Calculated properties

[HSE06+D3] PS₄Sc [No. 2], freestanding sheet, layer count 2: valence band maximum below the vacuum level = 7.1 eV
[GW (G0W0 from r2SCAN)] InLiS₂ [No. 33], (100) surface plane, 10.3 Å thin film: calculated direct gap E_g,dir = 3.966 eV [experimental value: bulk InLiS2 (orthorhombic wurtzite-type (beta-NaFeO2 type), Pna21): band gap = 3.72 eV (single crystal, 80 K, optical absorption edge)]
[PET-OMat-S (machine-learned potential)] SiTa₄V [No. 38]: compression modulus = 185 GPa
[HSEsol] NbSn4S8Se2 [P-3m1], Cl substituting for Se, 1 in 6: density of states N(E) averaged over approximately E_F ± 0.4 eV = 0.202 states/eV per atom
[DFT-HSE06] RhRuTiZn [No. 99], V_Ti⁰, relative to the pure elements, supercell of 32 atoms (remark: doubtful: it includes the strain energy of another functional's geometry): defect formation enthalpy ΔH_f = 5.6 eV
[mBJ] Ca₆CoMn₂NiO₁₂ [No. 155] (remark: not the ground state): calculated energy band gap = 0.0 eV
[DFT-HSE06] Al₁₂Nb₅TaTi₆ [No. 107] (remark: doubtful: it includes the strain energy of another functional's geometry): ΔE_mix vs. P4/mmm TiNbAl₂ and P4/mmm TaTiAl₂ = 0.315 meV per atom
[HISS] Te₆V₂Zr, freestanding sheet: highest spin moment of any atom = 2.072 μB
[SevenNet-l3i5 (machine-learned potential)] Co₄HfIn₄Ni₄Zr₃ [No. 215]: compression modulus = 141 GPa
[DFT-HSE06] Al₇As₅Sb₂ [No. 119], Se_Sb, 1 of 4 replaced: calculated widest DOS gap near the Fermi level E_F = 1.304 eV, calculated E_LUMO − E_HOMO = 0.000 eV
[DFT-HSE06] AsIn₂P [No. 8], As_In⁰ (site 2 of 4), periodic cell with 32 atoms: calculated widest DOS gap near the Fermi level E_F = 0.517 eV, calculated E_LUMO − E_HOMO = 0.517 eV
[M05] Cs₂S₄U [No. 139], Nb_U, 1 of 5 replaced (remark: doubtful: the k-mesh, or the interpolation on it, may be too coarse): calculated widest DOS gap near the Fermi level E_F = 1.273 eV